Task: estimate the r2SCAN result for Hg3Be5S7Se (space group P3m1).
Answer: V/N 19 Å³ per atom

Q: What does r2SCAN give for HfZrAsP (space group P-6m2)?
A: The V/N is 19 Å³ per atom.

Task: estimate the MS-PBEl result for HfWSi2C4 (space group P3m1) (P3m1 order with 40% unlike pairs).
Answer: V/N 12 Å³ per atom

Task: estimate the r²SCAN+rVV10 result for LuZrFeGe<sub>2</sub> (space group C2/m).
Answer: V/N 17 Å³ per atom

Task: estimate the r2SCAN result for Au2AgSn6 (space group C2/m).
Answer: V/N 24 Å³ per atom

Q: What does SevenNet-0 (machine-learned potential) give for Sc<sub>3</sub>AlN<sub>4</sub> (space group C2/m)?
A: The V/N is 11 Å³ per atom.

Task: estimate the SevenNet-0 (machine-learned potential) result for Ag<sub>2</sub>Al<sub>2</sub>STe<sub>3</sub> (space group P1) (P1 ordering, 50% unlike pairs).
Answer: V/N 29 Å³ per atom

Q: What does r2SCAN give for Nb<sub>2</sub>Ti<sub>2</sub>BiSb (space group I4mm)?
A: The V/N is 21 Å³ per atom.

Task: estimate the PET-OMat-S (machine-learned potential) result for Fe<sub>7</sub>Sn (space group I4/mmm) (ε_[001] = -3%, uniaxial).
Answer: V/N 13 Å³ per atom

Task: estimate the SevenNet-0 (machine-learned potential) result for Co<sub>9</sub>B<sub>2</sub>Ge<sub>4</sub> (space group I-42m) (ε_[001] = +3%, uniaxial).
Answer: V/N 11 Å³ per atom

Q: What does PBEsol give for Ni8As2P (space group C2/m) (+0.8% biaxial strain in the (001) plane)?
A: The V/N is 11 Å³ per atom.

Q: What does PBEsol give for alpha′-Ag3In (space group Pm-3m) (+3.6% uniaxial strain along [111])?
A: The V/N is 18 Å³ per atom.
Measurements on unstrained Ag3In (Pm-3m) find a volume of 17.79 Å³/atom (diffraction).

Task: estimate the HISS result for ZrCoSi (space group Pnma).
Answer: V/N 14 Å³ per atom

Task: estimate the r2SCAN result for KMn4As3 (space group P4/mmm).
Answer: V/N 22 Å³ per atom

Q: What does PBEsol give for C<sub>3</sub>Si<sub>7</sub> (space group Cm) (ε<sub>biax</sub> = +2.4% in the (001) plane)?
A: The V/N is 14 Å³ per atom.

Task: estimate the rVV10 result for C17H13F3O5S (space group P-1).
Answer: V/N 10 Å³ per atom
Experimentally, it has a volume of 10.85 Å³/atom (273 K, diffraction).

Q: What does r2SCAN give for CoFe2Si (space group Fm-3m) (remark: doubtful)?
A: The V/N is 11 Å³ per atom.

Task: estimate the r2SCAN result for Ni<sub>2</sub>TlSe<sub>2</sub> (space group I4/mmm).
Answer: V/N 20 Å³ per atom
Measurements on Ni2TlSe2 (I4/mmm) find a volume of 20.28 Å³/atom (diffraction).

Task: estimate the PBEsol result for PtNi<sub>7</sub> (space group Cmmm) (ε<sub>biax</sub> = +2.4% in the (001) plane).
Answer: V/N 11 Å³ per atom

Q: What does OFR2 give for AuGeSb (space group F-43m)?
A: The V/N is 23 Å³ per atom.

Task: estimate the PBEsol result for Ta8Cd (space group I4/mmm).
Answer: V/N 18 Å³ per atom

Task: estimate the HSE06 result for NbPt<sub>2</sub>Co (space group P4/mmm).
Answer: V/N 14 Å³ per atom

Q: What does HSE06 give for lithium trichlorostannate (space group Pm)?
A: The V/N is 29 Å³ per atom.

Q: What does HSE06 give for CsCoC<sub>4</sub>O<sub>4</sub> (space group I-4)?
A: The V/N is 20 Å³ per atom.